{"formula": "SnAuAgIn", "sg": "P4_2/mmc, #131", "xc": "hybrid DFT (HSE06)", "calculated Eg [eV]": 0.0}
{"formula": "Mg2ZnCd3O6", "sg": "P1, #1", "xc": "DFT (r2SCAN)", "calculated Eg [eV]": 1.2}
{"formula": "ZnSbO2I", "sg": "P2_1/m, #11", "xc": "PBEsol+SOC", "calculated Eg [eV]": 1.8}
{"formula": "Cs2AuAs", "sg": "Cmcm", "case": "+0.75% biaxial strain in the (001) plane", "xc": "DFT (r2SCAN)", "calculated Eg [eV]": 1.1}
{"formula": "IrRu2", "sg": "Immm, #71", "xc": "hybrid DFT (HSE06)", "calculated Eg [eV]": 0.0}
{"formula": "ordered Fe3Ga1.5Al0.5V", "sg": "Immm, #71", "xc": "PBEsol+DMFT", "calculated Eg [eV]": 0.0}
{"formula": "ordered Ag2SnSe0.5S1.5Te", "sg": "P1, #1", "xc": "evGW@r²SCAN", "calculated Eg [eV]": 0.8}
{"formula": "trirutile-type MgBi2O6", "case": "(001) in-plane biaxial strain of +1%", "experiment": "unstrained MgBi2O6 (P42/mnm): band gap = 1.8 eV (powder, optical band gap)", "xc": "CAM-B3LYP", "calculated Eg [eV]": 4.0}
{"formula": "tetrataenite (NiFe)", "case": "(110) in-plane biaxial strain of +1.5%", "xc": "hybrid DFT (HSE06)", "remark": "doubtful: it relaxed to a cell whose proportions differ from the given one's by over 8%", "calculated Eg [eV]": 0.0}
{"formula": "HfS3", "sg": "P2_1/m, #11", "case": "-3% axial strain in the [010] direction", "experiment": "unstrained HfS3 (P21/m): band gap = 1.95 eV", "xc": "HSE06+D3(BJ)", "calculated Eg [eV]": 1.6}
{"formula": "RbCaH2F", "sg": "P4/mmm, #123", "xc": "hybrid DFT (HSE06)", "calculated Eg [eV]": 4.3}
{"formula": "scheelite-type ScVO4", "experiment": "ScVO4 (I41/amd): optical gap = 3.49 eV (77 K, lowest band of the luminescence excitation spectrum)", "xc": "hybrid DFT (HSE06)", "calculated Eg [eV]": 4.0}
{"formula": "Hf2ZrVN4", "sg": "Pmm2, #25", "xc": "HISS", "calculated Eg [eV]": 0.0}
{"formula": "KO", "sg": "P-6m2, #187", "xc": "AM05", "calculated Eg [eV]": 2.0}
{"formula": "Mg3Hf3Ni5Pd", "sg": "Cmm2, #35", "xc": "DFT (r2SCAN)", "calculated Eg [eV]": 0.0}
{"formula": "InGa6As7", "sg": "I-4m2", "xc": "evGW@r²SCAN", "calculated Eg [eV]": 1.3}
{"formula": "Al2BP3", "sg": "I-4m2, #119", "xc": "DD-RSH-CAM", "calculated Eg [eV]": 1.7}
{"formula": "ordered In0.2Ga0.8P0.4As0.6", "sg": "R3m, #160", "xc": "hybrid DFT (HSE06)", "calculated Eg [eV]": 1.4}
{"formula": "Fe5Ni", "sg": "P4/mmm, #123", "case": "+3% [001] uniaxial strain, lateral dimensions fixed", "xc": "HISS", "remark": "not the ground state", "calculated Eg [eV]": 0.0}
{"formula": "PtNiAl2", "sg": "P4/mmm, #123", "xc": "AM05", "calculated Eg [eV]": 0.0}
{"formula": "LiScSTe", "sg": "Cc, #9", "xc": "hybrid DFT (HSE06)", "calculated Eg [eV]": 2.5}
{"formula": "Th2NPO", "sg": "P3m1", "xc": "HISS", "calculated Eg [eV]": 2.3}
{"formula": "ordered Hg0.75Zn0.25S", "sg": "Amm2, #38", "case": "2 GPa", "xc": "DFT-PBEsol", "calculated Eg [eV]": 0.0}
{"formula": "Ru4SnN2O", "sg": "P-6m2", "xc": "hybrid DFT (HSE06)", "calculated Eg [eV]": 0.0}
{"formula": "NbRuNiAl", "sg": "I-4m2, #119", "case": "2 GPa", "xc": "hybrid DFT (HSE06)", "calculated Eg [eV]": 0.0}
{"formula": "ordered CaS0.5Te0.5", "sg": "P4/mmm, #123", "xc": "vdW-DF3-opt1", "calculated Eg [eV]": 1.6}
{"formula": "CsRbThSrS4", "sg": "P2/m, #10", "xc": "hybrid DFT (HSE06)", "calculated Eg [eV]": 3.2}
{"formula": "Ta3Al5", "sg": "Pmmm", "xc": "TPSS", "calculated Eg [eV]": 0.0}
{"formula": "Lu4O", "sg": "Pm-3m, #221", "xc": "HSEsol", "calculated Eg [eV]": 0.0}
{"formula": "SnSi7", "sg": "Cm", "case": "-1.6% biaxial strain in the (001) plane", "xc": "GW (G0W0@HSE06)", "calculated Eg [eV]": 0.7}
{"formula": "ordered Mg0.5Hg0.5SnAs1.5P0.5", "sg": "P1, #1", "case": "(001) in-plane biaxial strain of +0.75%", "xc": "PBEsol0+SOC", "calculated Eg [eV]": 1.2}
{"formula": "ordered Al0.5In0.5P0.25As0.25Sb0.5", "sg": "Cm, #8", "case": "-1% axial strain in the [100] direction", "xc": "hybrid DFT (HSE06)", "calculated Eg [eV]": 0.4}